Simulation summary

| Compound | Space group | Case | Theory | Result | experiment |
|---|---|---|---|---|---|
| fluorite CdF2 | - | -1.5% uniaxial strain along [110] | vdW-DF-C09 | atomic volume 13.2 Å³ per atom | unstrained CdF2 (Fm-3m): volume = 13.03 Å³/atom (diffraction) |
| orthorhombic GaInAs2 | Pmn21 | on the lattice of InGaP2 | PBEsol0 | computed smallest direct gap 1.961 eV | unstrained Ga0.5In0.5As (alloy, F-43m): band gap = 0.75 eV |
| hexagonal Ga2NP | P-6m2 | - | PBE | electronic DOS in a window of about ±0.2 eV centered on the Fermi energy 0.057 states/eV per atom | - |
| Sn2Pt2S7Se | Cm | -3% uniaxial strain along [100] | r²SCAN+D3(BJ) | longest Pt–X distance (X = first-shell neighbor) 2.496 Å; mean ε_trans 0.937 % | - |
| orthorhombic NiAg2GeO4 | Pmm2 | +1% biaxial strain in the (001) plane | PBEsol | longest O–X distance (X = first-shell neighbor) 1.999 Å; relative change in the (001) interplanar spacing -1.404 % | - |
| trigonal Hg2SSe | P3m1 | - | PET-OMat-S (machine-learned potential) | atomic volume 28.9 Å³ per atom | - |
| SbI3 | P63 | -3.6% uniaxial strain along [11-20] | r²SCAN+D3(BJ) | energy difference ΔE with respect to the unstrained lattice 2.942 meV atom⁻¹; axial stress under uniaxial loading (tensile positive) -0.627 GPa | - |
| hexagonal LiK5Se3 | P-62m | at 1 GPa | r²SCANh | computed smallest direct gap 2.420 eV | - |
| wurtzite MgS | P63mc | - | PET-MAD-S 1.6 (machine-learned potential) | lowest ω_opt(Γ) (< 0 if imaginary) 88.82 cm-1 | - |
| HfCrSb2 | P-3m1 | on the lattice of TiCrSb2 | PBEsol | magnetization M 0.50 Bohr magnetons per atom | - |
| tetragonal Al4P3As | I-42m | +1% biaxial strain in the (001) plane, other dimensions held | PBEsol | static dielectric constant κ 10.9 | - |
| stannite-type HgCu2GeS4 | - | +2% biaxial strain in the (001) plane | BLYP | computed band gap Eg 0.00 eV | unstrained HgCu2GeS4 (high-temperature orthorhombic, Pmn21): band gap = 1.6 eV |
| tetragonal Ti2PbBaO6 | I4mm | +1.6% biaxial strain in the (001) plane | PBEsol | lattice parameter a 5.642 Å; cell parameter along the c axis 8.033 Å; D_calc 6.965 g/cm³; mean NN distance 2.058 Å; shortest center-to-vertex distance in the Ba coordination polyhedron 2.760 Å; longest Ba–X distance (X = first-shell neighbor) 2.907 Å | - |
| rhombohedral Sb2SeTe2 | R3m | +2% uniaxial strain along [11-20] | r²SCAN+D3(BJ) | mean ε_trans -0.683 % | - |
| NiCoBr4 | - | atomically thin sheet | HSE06 | magnetization M 0.83 Bohr magnetons per atom | - |
| tetragonal Pd2BaCSe | P4mm | - | PBEsol | electronic DOS in a window of about ±0.2 eV centered on the Fermi energy 0.363 states/eV per atom | - |